DFT results

Calculations on SnPtS4 (No. 164) (+2.25% biaxial strain in the (0001) plane, other dimensions held) with PBE0 yield a theoretical lowest direct bandgap of 2.645 eV.

Calculations on Cd3SSeTe (No. 44) (+2% biaxial strain in the (001) plane) with HSE06@PBE yield a theoretical lowest direct bandgap of 1.197 eV.

Calculations on ScPb2TaO6 (Amm2) (+3.6% biaxial strain in the (010) plane, other dimensions held) with HSE06 hybrid DFT yield a theoretical lowest direct bandgap of 4.159 eV.

With DFT (PBEsol), we obtain for zinc tetraphosphide (No. 92) (+2.4% uniaxial strain along [100], other dimensions held) a theoretical lowest direct bandgap of 0.837 eV.

Calculations on CaMgZn4As4 (P2/m) (-3.6% biaxial strain in the (001) plane) with HSE06 hybrid DFT yield a theoretical lowest direct bandgap of 1.212 eV.

With PBE+D2, we obtain for Sc3InN4 (Pm-3m) a theoretical lowest direct bandgap of 0.754 eV.

With DFT (PBE), we obtain for wurtzite zinc monoselenide (No. 186) (started as wurtzite) a theoretical lowest direct bandgap of 1.205 eV. Experimentally, it has a band gap of 2.8 eV (wurtzite, 0 K, direct).

Calculations on Al2GaAs3 (No. 156) with DFT (PBEsol) yield a theoretical lowest direct bandgap of 1.023 eV.

With DFT (PBE), we obtain for YTi2NbO8 (No. 82) a theoretical lowest direct bandgap of 2.347 eV.

Calculations on MgCdSn2O6 (R3) (+1.5% uniaxial strain along [0001]) with HSE06@PBE yield a theoretical lowest direct bandgap of 3.446 eV.

Calculations on NaNbS2 (No. 194) with PBE0@PBE yield a theoretical lowest direct bandgap of 2.553 eV.

Calculations on InGaO3 (P63/mmc) (-1.6% biaxial strain in the (0001) plane) with PBE0@PBE yield a theoretical lowest direct bandgap of 3.910 eV. As measured, unstrained InGaO3 (β-Ga2O3 type, C2/m) has a band gap of 3.3 eV (approximate).

Calculations on MgCd2SSe2 (No. 44) with PBE0@PBE yield a theoretical lowest direct bandgap of 2.687 eV.

With HSE06@PBE, we obtain for 8H-ZnS (P63mc) (+4.5% uniaxial strain along [0001]) a theoretical lowest direct bandgap of 2.871 eV. Experiment gives unstrained ZnS (8H, P63mc) a band gap of 3.83 eV.

Calculations on Sr2PH (No. 123) (on the lattice of Sr2AsH) with HSE06 hybrid DFT (remark: doubtful: the step to a band edge, which was taken from another method's bands, may not hold here) yield a theoretical lowest direct bandgap of 1.303 eV.

Calculations on wurtzite copper monochloride (No. 186) with DFT (PBE) yield a theoretical lowest direct bandgap of 0.540 eV. As measured, CuCl (F-43m) has a band gap of 3.3 eV.

With HSE06@PBE, we obtain for Sr2H3I (No. 164) (+1% uniaxial strain along [1-100]) a theoretical lowest direct bandgap of 3.590 eV.

With r²SCANh, we obtain for MgCdTe2 (No. 122) a theoretical lowest direct bandgap of 2.686 eV.

With HSE06@PBE, we obtain for dipotassium hexafluorostannate (No. 164) a theoretical lowest direct bandgap of 7.666 eV.

With r2SCAN meta-GGA, we obtain for ZrSSe (P3m1) a theoretical lowest direct bandgap of 1.542 eV.

With PBE0@PBE, we obtain for ZnCdGe2O6 (No. 146) (at 10 GPa) a theoretical lowest direct bandgap of 4.934 eV.

Calculations on Ge4SSe3 (P21) (-2.4% uniaxial strain along [010]) with HSE06@PBE yield a theoretical lowest direct bandgap of 1.446 eV.

Calculations on GeSi4C5 (No. 156) with DFT (PBE) yield a theoretical lowest direct bandgap of 3.076 eV.

With HSE06@PBE, we obtain for Al4N3P (No. 6) (+1.5% biaxial strain in the (001) plane, other dimensions held) a theoretical lowest direct bandgap of 1.357 eV.

With HSE06@PBE, we obtain for BaCaW2O8 (I-4) (-0.5% biaxial strain in the (001) plane) a theoretical lowest direct bandgap of 6.139 eV.

Calculations on YLuTaNbO8 (No. 3) with HSEsol yield a theoretical lowest direct bandgap of 5.273 eV.

Calculations on Y2Sc3GaN6 (No. 8) with rev-vdW-DF2 yield a theoretical lowest direct bandgap of 0.827 eV.

Calculations on Y2InGaO6 (No. 187) (+1% uniaxial strain along [11-20]) with DFT-LDA yield a theoretical lowest direct bandgap of 2.627 eV.

Calculations on InAlO3 (C2/m) with HSE06@PBE yield a theoretical lowest direct bandgap of 4.394 eV.

With DFT-LDA, we obtain for CdGeSb2Se5 (No. 156) (+1% biaxial strain in the (0001) plane, other dimensions held) a theoretical lowest direct bandgap of 0.173 eV.

Calculations on CdZnSSe (No. 160) with HSE06@PBE yield a theoretical lowest direct bandgap of 1.526 eV. As measured, Cd0.5Zn0.5S0.5Se0.5 (wurtzite, P63mc) has a band gap of 2.45 eV (film, 300 K, optical transmission).

With GLLB-SC, we obtain for KSrHfBiO6 (F-43m) a theoretical lowest direct bandgap of 3.020 eV.